Simulation summary

PBE run on MgZnSn2O6 [R3], Al substituting for Sn (site 2 of 2), 1 of 8 replaced finished: a-axis lattice constant = 5.309 Å, c-axis lattice parameter = 14.25 Å, mean dopant-site bond length (CN = 6) = 1.963 Å, relative change in volume per atom = -1.900 %
PBE run on monoclinic zirconia [P2_1/c], Nb substituting for Zr, x_Nb = 12.5% finished: a-axis lattice constant = 5.174 Å, cell length b = 5.222 Å, c-axis lattice parameter = 5.377 Å, mean dopant-site bond length (CN = 7) = 2.139 Å, relative change in volume per atom = -0.845 %
HSEsol run on NaPF6 (sodium hexafluorophosphate) [R-3] finished: theoretical widest DOS gap near the Fermi level E_F = 9.764 eV, theoretical energy separation between the highest filled and lowest empty states = 9.764 eV
PBEsol run on RbInS2 [I-42d], (110) facet, film thickness 5.2 Å finished: theoretical lowest direct bandgap = 2.701 eV
r2SCAN run on Y2O3 (yttrium oxide) [R-3c], neutral O monovacancy, 30-atom host supercell finished: theoretical widest DOS gap near the Fermi level E_F = 3.043 eV, theoretical energy separation between the highest filled and lowest empty states = 1.567 eV [experimental value: undoped Y2O3 (bixbyite, Ia-3): band gap = 5.5 eV]
PET-OMat-S (machine-learned potential) run on Al2GaTe2S2 [Pm] finished: Hill shear modulus = 14.04 GPa, Young's modulus (Voigt–Reuss–Hill average) = 35.31 GPa, highest Gamma-point phonon wavenumber of the calculated cell = 468.7 cm⁻¹, Poisson's ratio from the Hill-averaged bulk and shear moduli = 0.257, isotropic aggregate V_P = 3.292 km s⁻¹, polycrystalline transverse sound velocity = 1.882 km s⁻¹
PBE run on Mg6ZnCd3O10 [Pm] finished: energy of mixing ΔE_mix (reference states: Mg3Zn2O5 and Mg3Cd2O5, both in space group R-3m) = 11.69 meV per atom
HSE06 run on KLaTi2O6 [Cm], Hf substituting for Ti (site 2 of 2), 1 in 6 finished: theoretical widest DOS gap near the Fermi level E_F = 3.823 eV, theoretical energy separation between the highest filled and lowest empty states = 3.823 eV
MACE-MPA-0 (machine-learned potential) run on Si2GeO6 [C2] finished: energy of mixing ΔE_mix (reference states: SiO2 and GeO2, both in space group P3121) = 8.070 meV per atom
PBEsol run on WMo2 [C2/m], Pb substituting for Mo (next to 4 Mo and 4 W), 4.17% Pb finished: density of states within about 0.4 eV of the Fermi energy = 0.549 states/eV per atom
PBE+D3 run on InGaS2 [P-3m1], sheet, 1 layer (remark: doubtful: it includes the strain energy of another functional's geometry) finished: heat of formation = -0.61 eV per atom
AM05 run on Pb3Se2Te [C2/m], Na substituting for Pb (site 2 of 2), 1 of 15 replaced (remark: doubtful: it includes the strain energy of another functional's geometry) finished: energy of substitution = -0.64 eV
RPBE run on CoNi3Ge2Si2 [Pm] (remark: doubtful: it includes the strain energy of another functional's geometry) finished: heat of formation = -0.34 eV per atom
r2SCAN run on CeB6 (cerium hexaboride) [Pm-3m] (remark: doubtful) finished: density of states within about 0.2 eV of the Fermi energy = 0.659 states/eV per atom, near-E_F spin polarization = 76.19 %
r2SCAN run on ZrTiGe2Si2 [C2], (100) facet, film thickness 10.9 Å finished: E_vac − E_F = 4.02 eV
rigid-ion Morse (force field) run on BaSrTiZrO6 [Pmmm] (remark: doubtful: the cell and its end members may not have kept one structure) finished: energy of mixing ΔE_mix (reference states: Ba2TiZrO6 and Sr2TiZrO6, both in space group P4/mmm) = 1.152 meV per atom
r2SCAN run on TiBi2AlO6 [R-3] finished: mean atomic volume = 11.6 A^3/atom
PBEsol run on Ta6SnPb [Pm-3], neutral Sn vacancy, 32-atom cell (remark: doubtful: the average over energy may be far from the value at the Fermi level itself, and can even change the other way) finished: density of states within about 0.4 eV of the Fermi energy = 1.041 states/eV per atom
PBE run on Sc3InN4 [Pmmm] finished: theoretical widest DOS gap near the Fermi level E_F = 0.729 eV, theoretical energy separation between the highest filled and lowest empty states = 0.729 eV
rev-vdW-DF2 run on BN (boron nitride) [P-6m2], two-dimensional crystal, 3 monolayers finished: cleavage energy E_cl = 0.38 J/m^2
revPBE run on Cd2SeTe [P3m1], (11-20) facet, film thickness 6.8 Å finished: theoretical lowest direct bandgap = 1.781 eV
PBE+D3(BJ) run on TiSTe [P3m1], neutral Te-on-Ti antisite, 27-atom host supercell finished: mean radial displacement of the defect's first coordination shell (positive outward) = 0.193 Å, largest displacement magnitude among host-lattice atoms = 0.198 Å
RPBE run on LaScTaNbO8 [Cm] (remark: doubtful: it includes the strain energy of another functional's geometry) finished: heat of formation = -2.93 eV per atom
r2SCAN run on SnGeSi10 [Cm], neutral Si monovacancy (site 2 of 10), 36-atom host supercell finished: mean radial displacement of the defect's first coordination shell (positive outward) = -0.418 Å, largest displacement magnitude among host-lattice atoms = 1.883 Å